First-principles data

With SevenNet-l3i5 (machine-learned potential), we obtain for Ti₄W (space group I4/m) a min. optical phonon freq. at Γ (imag. as negative) of 95.41 cm^-1. Calculations on Ta₂TiW₃ (space group Cmm2) with r²SCAN (remark: doubtful) yield an electron-phonon coupling strength λ of 1.186 and an electron mean free path (EMFP) at 300 K of 4.044 nm. With r²SCAN, we obtain for AgInLa₆Zn₄ (space group I4/mmm) (under uniaxial strain of -1.2% in the [001] direction) a N(E) within ~0.4 eV of E_F of 0.916 states/eV per atom, an elastic strain energy of 0.337 meV atom⁻¹ and a uniaxial normal stress (compression negative) of -0.388 GPa. Calculations on diamond-cubic Ge (space group Fd-3m) with LDA yield a ν (Hill average) of 0.217, an empirical Vickers hardness estimate of 7.616 GPa, a polycrystalline P-wave velocity of 5.065 km/s, a shear sound speed (polycrystalline) of 3.046 km/s and a θ_D from elastic constants of 356.9 K. Experiment gives Ge (Fd-3m) a Poisson's ratio of 0.207 (isotropic average of measured elastic constants), a Knoop hardness of 7.65 GPa, a longitudinal speed of sound of 5.41 km/s, a transverse speed of sound of 3.2 km/s (cubic) and a Debye temperature of 374 K. With r2SCAN+rVV10, we obtain for AlBN₂ (space group Pm) ((100) in-plane biaxial strain of +3.6%) a min. optical phonon freq. at Γ (imag. as negative) of 281.0 cm^-1. Calculations on ordered KLaS₀.₅Se₁.₅ (space group P3m1) with HSE yield a calculated smallest direct gap of 3.481 eV. With LDA (VWN), we obtain for Hf₂S₃Te₃W (space group P3m1) a calculated VBM–CBM gap of 0.00 eV. With HSE, we obtain for Al₂K₂Po₃Te (space group Fmm2) a maximum zone-centre phonon frequency ω_max of the modelled cell of 324.2 cm^-1. Calculations on AlCNb₂ (space group R3m) with GGA-PBEsol yield a phonon-limited basal-plane resistivity at 300 K of 11.69 μΩ·cm, an e-ph resistivity at 300 K (I ∥ c) of 65.41 μΩ·cm, an electron-phonon coupling strength λ of 0.369 and an electron mean free path (EMFP) at 300 K of 8.757 nm. When AlCNb2 (211 MAX phase, P63/mmc) is measured, the resistivity is 39 μΩ cm (300 K). When AlCNb2 (MAX phase) is measured, the resistivity is 39 μΩ cm (300 K, residual resistivity ratio 2.8). With OFR2, we obtain for AlCTa₃ (space group Cmcm) (using the Ta₃GaC cell parameters) a N(E) within ~0.2 eV of E_F of 0.383 states/eV per atom. With GGA-PBEsol, we obtain for B₂CoIr₂Sc (space group Cccm) (remark: without LO-TO splitting) a highest Γ-point phonon frequency of 823 cm^-1. Calculations on 2H-Te₂W ((0001) in-plane biaxial strain of +2.4%, no out-of-plane cell relaxation) with HSE yield a calculated VBM–CBM gap of 0.97 eV. As measured, Te2W (1T') has a band gap of 0.06 eV (monolayer, film, epitaxial, approximate, spin-orbit gap, STS and ARPES). Calculations on Ti2MoWS2Te6 (space group Cm) with rVV10 yield a Voigt–Reuss–Hill shear modulus of 20.11 GPa, an aggregate Young's modulus Y (VRH) of 51.41 GPa, a maximum zone-centre phonon frequency ω_max of the modelled cell of 333.2 cm^-1, an enthalpy of mixing ΔH_mix from the P3m1 end members TiMoSTe₃ and TiWSTe₃ of -0.668 meV atom⁻¹ and a ν (Hill average) of 0.278. With optB88-vdW, we obtain for MgO₃Si (space group C2/m) ((001) in-plane biaxial strain of +0.8%) an elastic strain energy of 1.190 meV atom⁻¹ and an average in-plane stress (σ_xx + σ_yy)/2 (tensile > 0) of 2.312 GPa. Calculations on BeTe₂Zn (space group Pmn2₁) with GGA-PBEsol yield a harmonic mean of the directional hole effective masses of 0.283 m₀, a Voigt–Reuss–Hill shear modulus of 30.89 GPa, an aggregate Young's modulus Y (VRH) of 78.02 GPa, an E − E(P4̄m2) of -4.64 meV atom⁻¹ and a ν (Hill average) of 0.263. With r²SCAN, we obtain for AgBe₂GaSe₄ (space group I4̄2m) an effective mass of electrons of 0.20 m₀.